Within optPBE-vdW, the (010) surface of GdRu2B2 (space group Fddd) (4.4 Å film) is found to have a magnetic moment of 1.4 μB/atom.

Within DFT (PBEsol), an arsenic-for-oxygen substitution (As_O) in zinc peroxide (space group Pa-3) (1 out of 32) is found to have a computed widest gap near the Fermi level of 1.573 eV and a computed gap between filled and empty levels of 0.000 eV. In the lab, ZnO2 (Pa-3) shows a band gap of 4.6 eV (nanostructure, optical absorption).

Within MS2, Hf2Ni (space group I4/mcm) (remark: doubtful: it includes the strain energy of another functional's geometry) is found to have a formation energy of -0.3 eV/atom.

A chromium-for-silver substitution (Cr_Ag) (site 2 of 2) in Ag3PSe4 (space group Pmn21) (1 out of 12) was studied in SCAN+rVV10 (remark: doubtful: it includes the strain energy of another functional's geometry), where its substitution energy equals 0.1 eV.

A vanadium-for-tin substitution in Ga2N4SnZn (space group Pmm2) (1 out of 4) was studied in HISS (remark: doubtful), where its computed widest gap near the Fermi level equals 2.125 eV.

Within HSE06+D3(BJ), As substituting for O in AgNCO (space group P21/m) (1 in 8) is found to have a computed widest gap near the Fermi level of 1.018 eV, a computed gap between filled and empty levels of 0.630 eV, a net spin moment of the cell of 1 μB and a largest spin moment on one atom of 0.132 μB.

Within r2SCAN+D3(BJ), a neutral missing oxygen atom (v_O) (site 1 of 2) in Ca2O3Zn (space group Immm) (30-atom supercell, elemental reference states) is found to have a formation energy of 6.1 eV.

AuGaOY4 (space group P21/m) was studied in vdW-DF-C09, where its density of states within about 0.4 eV of the Fermi level equals 0.446 states/eV per atom.